[HSE06+BSE] InAl2N3 [P-3m1], +0.8% uniaxial strain along [11-20]: n(589 nm) with excitonic effects = 2.511
[HSE06+BSE] ZnAlNO [Pmc2_1]: n(589 nm) with excitonic effects = 2.131
[HSE06+BSE] LuTi2TaO8 [I-4m2]: n(589 nm) with excitonic effects = 2.311
[G0W0+BSE] alpha-trisilicon tetranitride [P31c], +6.75% shear strain between [0001] and [11-20]: n(589 nm) with excitonic effects = 2.069; vs experiment: unstrained Si3N4 (α, P31c): refractive index 2.1 (single crystal)
[HSE06+BSE] monocalcium gallate [Cmcm]: n(589 nm) with excitonic effects = 2.044; vs experiment: CaGa2O4 (phase not stated): refractive index 1.778 (at 589 nm, greatest principal value)
[HSE06+BSE] lithium iodide [P-3m1]: n(589 nm) with excitonic effects = 2.041; vs experiment: LiI (Fm-3m): refractive index 1.955 (at 589.3 nm)
[HSE06+BSE] Rb4ClBr3 [Pm-3m], +2.4% uniaxial strain along [110]: n(589 nm) with excitonic effects = 1.757
[G0W0+BSE] LiNbO3-type zinc metagermanate: n(589 nm) with excitonic effects = 2.035